## K2Ti4O9 (potassium tetratitanate) (C2/m), at 300 K
r²SCAN results
median vg of heat-carrying phonons along the direction of lowest κ: 2.4 km/s
median phonon scattering time for heat-carrying modes in the direction of poorest heat conduction: 9.8 ps

## Mg(ClO3)2·2H2O (P21/c)
r²SCAN+rVV10 results
specific heat at constant volume at 298 K: 0.996 J/(g K)

## melilite-type Ge2MgO7Sr2
r²SCAN results
remark: signs depend on the cell's orientation
d14 coefficient: 4.1 pC/N
d36 coefficient: -1.7 pC/N

## ordered Sn0.25Ge0.25Si0.5 (I-42d), p-type carriers
r²SCAN + SOC results
remark: The undoped crystal's own electrons and holes change the coefficient by 10 μV/K or more up to 10¹⁹ per cm³ at 900 K, and the second set's often at heavier doping and lower temperature too. Those values hang on the gap, and on giving electrons and holes the same relaxation time. r2SCAN usually makes a gap too narrow. HSE06 gives these bands a gap of 0.97 eV
thermopower at 300 K for a doping level of 1e+18 cm⁻³: 409 μV/K
thermopower at 300 K for a doping level of 1e+19 cm⁻³: 223 μV/K
thermopower at 300 K for a doping level of 1e+20 cm⁻³: 92 μV/K
thermopower at 300 K for a doping level of 1e+21 cm⁻³: 31 μV/K

## As2CaCu4 (R-3m), electron transport
HSE06 + SOC results
thermopower at 300 K for a doping level of 1e+18 cm⁻³: -12 μV/K
thermopower at 300 K for a doping level of 1e+19 cm⁻³: -12 μV/K
thermopower at 300 K for a doping level of 1e+20 cm⁻³: -12 μV/K
thermopower at 300 K for a doping level of 1e+21 cm⁻³: -7 μV/K

## monoclinic zirconium oxide (P21/c)
r²SCAN results
highest phonon frequency ω_max: 805 cm^-1
frequency of the highest longitudinal optical (LO) mode at the Γ point: 805 cm^-1
⟨ωph⟩: 375 cm^-1
Debye temperature θD from the average phonon frequency: 719 K
width of the largest phonon bandgap: 0 cm^-1
ZPVE: 69.7 meV/atom
experiment: ZrO2 (fluorite, Fm-3m): zone-centre LO phonon = 680 cm⁻¹

## Cu(C4H4N2)(SCN) (P21), p-type carriers
HSE06 + SOC results
thermopower at 900 K for a doping level of 1e+18 cm⁻³: 725 μV/K
thermopower at 900 K for a doping level of 1e+19 cm⁻³: 527 μV/K
thermopower at 900 K for a doping level of 1e+20 cm⁻³: 331 μV/K
thermopower at 900 K for a doping level of 1e+21 cm⁻³: 150 μV/K

## CuOPTh (P4/nmm), p-type carriers
r²SCAN + SOC results
remark: The undoped crystal's own electrons and holes change the coefficient by 10 μV/K or more up to 10²⁰ per cm³ at 300 K, up to 10²⁰ at 600 K and up to 10²⁰ at 900 K, and the second set's often at heavier doping and lower temperature too. Those values hang on the overlap, and on giving electrons and holes the same relaxation time. r2SCAN can close a real gap
thermopower at 300 K for a doping level of 1e+18 cm⁻³: 0 μV/K
thermopower at 300 K for a doping level of 1e+19 cm⁻³: 5 μV/K
thermopower at 300 K for a doping level of 1e+20 cm⁻³: 37 μV/K
thermopower at 300 K for a doping level of 1e+21 cm⁻³: 23 μV/K

## spinel zinc gallium oxide
r²SCAN results
Fröhlich binding energy for holes: 257 meV
electron Fröhlich polaron binding energy: 87 meV

## Bi2La4O9 (P1), electron transport
HSE06 + SOC results
thermopower at 300 K for a doping level of 1e+18 cm⁻³: -546 μV/K
thermopower at 300 K for a doping level of 1e+19 cm⁻³: -349 μV/K
thermopower at 300 K for a doping level of 1e+20 cm⁻³: -169 μV/K
thermopower at 300 K for a doping level of 1e+21 cm⁻³: -46 μV/K

## AgP2Se6V (P1)
r²SCAN+rVV10 results
net magnetization: 0.20 μB per atom
experiment: AgP2Se6V (C2): saturation moment per atom = 0.15 μB (isothermal magnetization)

## RhO2 (rhodium(IV) oxide) (P42/mnm)
r²SCAN results
coefficient of thermal expansion (CTE) in the a direction at 300 K: 4.4 ppm/K
αb (300 K): 4.4 ppm/K
linear thermal expansion coefficient along the c axis at 300 K: 3.0 ppm/K